{"formula": "dizinc titanate", "sg": "I4/mmm, #139", "xc": "DFT (PBEsol)", "mean atomic volume [Å³ per atom]": 11.0, "measured": "Zn2TiO4 (P4322): volume 10.81 Å³/atom (diffraction)"}
{"formula": "Ti2Ag", "sg": "I4/mmm, #139", "case": "ε_[100] = +0.75%, uniaxial", "xc": "WC", "mean atomic volume [Å³ per atom]": 16.7}